formula, symmetry, case, measured, method, remark, result
CsKO, "R3m, #160", -, -, PBEsol, doubtful, volume per atom 30.4 Å³/atom
BaB2SiS6, "P1, #1", -, -, PBEsol, -, electron effective mass m* 0.47 m₀
Zr3S2Se4, "P3m1, #156", -, -, sX-LDA, -, theoretical band-gap energy 0.77 eV
BaSrCa2Au4Ag4, C2/m, -, -, r2SCAN, -, density 8.426 g/cm3; nearest-neighbor distance averaged over all atoms 2.934 Å; lattice parameter a 17.39 Å; lattice parameter b 4.756 Å; unit-cell parameter c 8.244 Å; conventional unit cell angle β 118.2 deg
rock-salt scandium monoselenide, "Fm-3m, #225", -, -, GW (G0W0@PBEsol), -, density of states within about 0.2 eV of the Fermi energy 0.565 states/eV per atom; average Fermi velocity 7.203 10⁵ m/s
Zr4CoPd, "P4/mmm, #123", in the Ti4CoPd lattice, -, PBEsol, -, nearest-neighbor distance averaged over all atoms 2.611 Å; average distance from the Zr site to its first coordination shell 2.842 Å
SnZn4Se5, "Imm2, #44", +0.5% biaxial strain parallel to (001), -, PBEsol, -, E_strain 0.191 meV per atom; average in-plane stress (σxx + σyy)/2 (tensile > 0) 0.248 GPa
zinc-blende MnN, F-43m, -, -, PBEsol, -, volume per atom 9.3 Å³/atom
Cu2FeCl4, "I-42m, #121", -, -, r2SCAN, -, volume per atom 21.9 Å³/atom
SrPd3Au2, P6/mmm, -, -, PET-OMat-S (machine-learned potential), -, elastic stiffness coefficient c44 41.47 GPa; VRH Poisson's ratio 0.316; longitudinal wave velocity of the polycrystalline aggregate 3.755 km/s; transverse acoustic velocity vT in polycrystalline form 1.946 km/s; Debye temperature (elastic) 238.3 K
AgMgCuSe2, "P2/c, #13", -, -, MS-B86bl, -, theoretical band-gap energy 1.46 eV
CdSnS2, "P4/mmm, #123", -, -, HISS+SOC, -, theoretical band-gap energy 0.00 eV
Sc5Co4Ni, "P4/mmm, #123", +1.6% [100] uniaxial strain, -, r2SCAN, -, theoretical band-gap energy 0.00 eV
Cu3Au-type VIr3, -, -, volume = 13.83 Å³/atom (diffraction), PBEsol, -, volume per atom 13.7 Å³/atom
K3In2Br5, "I4/mmm, #139", -, -, BLYP, -, volume per atom 39.0 Å³/atom
Sr2NiGe, R3m, -, -, HSE06, doubtful: it includes the strain energy of another functional's geometry, E_f -0.39 eV per atom
vanadium sesquioxide (V2O3), "Immm, #71", -, -, PBEsol, -, electron-phonon coupling constant λ 0.440; electronic MFP λe (T = 300 K) 3.523 nm
lead diselenide (PbSe2), "I4/mcm, #140", +0.75% [100] uniaxial strain, -, optB88-vdW, -, volume per atom 28.8 Å³/atom
CaAl3, "Fm-3m, #225", -, -, PBEsol, doubtful, density of states within about 0.2 eV of the Fermi energy 0.595 states/eV per atom; average Fermi velocity 7.864 10⁵ m/s
ordered PbGe0.5Sn0.5, "R-3m, #166", -, -, HSE06, -, E_f 0.21 eV per atom
NiO2F2, P-1, -2.4% uniaxial strain along [010], -, r2SCAN+rVV10, -, volume per atom 10.6 Å³/atom
CaRu2Ge2, "I4/mmm, #139", -, -, MACE-MPA-0 (machine-learned potential), -, volume per atom 18.9 Å³/atom
Cd2Zr3O8, "C2/m, #12", -2.4% [001] uniaxial strain, -, r2SCAN, -, lattice parameter a 10.81 Å; lattice parameter b 6.493 Å; unit-cell parameter c 5.406 Å; density 5.703 g/cm3; nearest-neighbor distance averaged over all atoms 2.095 Å; shortest O–neighbor distance in the first coordination shell 2.051 Å
InBSb2, "P-4m2, #115", +1% [100] uniaxial strain, -, r2SCAN, -, softest optical mode frequency at q = 0 (negative if unstable) 27.68 cm⁻¹